Computed values

orthorhombic Na4C4P3N [Pmm2] / MACE-MPA-0 (machine-learned potential) (remark: doubtful: it relaxed to a cell whose proportions differ from the given one's by over 8%) / volume: 20.1 Å³ per atom
C4H5N3O2 [P1], at 1 GPa / PET-OMat-S+D3(BJ) (machine-learned potential) / volume: 8.9 Å³ per atom [observed: C4H5N3O2 (P1) at ambient pressure: volume 9.69 Å³/atom (105 K, diffraction)]